Q: What does r2SCAN meta-GGA give for WHfGe2Si2 (space group P4mm, No. 99)?
A: The calculated band gap is 0.00 eV.

Q: What does r2SCAN meta-GGA give for ordered Zn0.5Hg0.5SnAs2 (space group I-4, No. 82)?
A: The highest zone-centre vibration of the computed cell is 231.8 cm⁻¹ and the energy of mixing from HgSnAs2 and ZnSnAs2 in the I-42d structure is 5.927 meV/atom.

Task: estimate the r2SCAN-L result for Ti2GeO (space group R3m, No. 160).
Answer: volume 12.8 Å³/atom

Q: What does PET-MAD-S 1.6 (machine-learned potential) give for Pt2PdB (space group Imma)?
A: The volume is 13.5 Å³/atom.

Q: What does DFT (PBEsol) give for SnTiPb2O6 (space group P4mm, No. 99)?
A: The calculated smallest direct gap is 2.110 eV.

Q: What does HSE06 hybrid DFT give for ordered Sc0.6Ga0.2Al0.2N (space group R3m, No. 160) (+1.5% uniaxial strain parallel to [0001])?
A: The calculated band gap is 3.37 eV.

Q: What does PET-OMat-S (machine-learned potential) give for AlMn2B2 MAB phase (+1% uniaxial strain parallel to [100])?
A: The volume is 9.1 Å³/atom.
Experiment gives unstrained AlMn2B2 (Cmmm) a volume of 9.35 Å³/atom (diffraction).

Q: What does DFT (PBEsol) give for AuKS (space group Cmcm, No. 63)?
A: The volume is 26.6 Å³/atom.
When it is measured, the volume is 26.89 Å³/atom (diffraction).